ZrNbCN (No. 51) | LDA (remark: doubtful: it includes the strain energy of another functional's geometry) | energy of formation -1.28 eV per atom
YOs2 (No. 227) | PET-MAD-S 1.6 (machine-learned potential) | longitudinal speed of sound in a polycrystal 4.069 km/s | transverse speed of sound in a polycrystal 1.858 km/s | elastic Debye temperature 238.2 K [expt.: YOs2 (hexagonal Laves C14, MgZn2-type, P63/mmc): Debye temperature 291 K (calorimetric, low-temperature heat capacity)]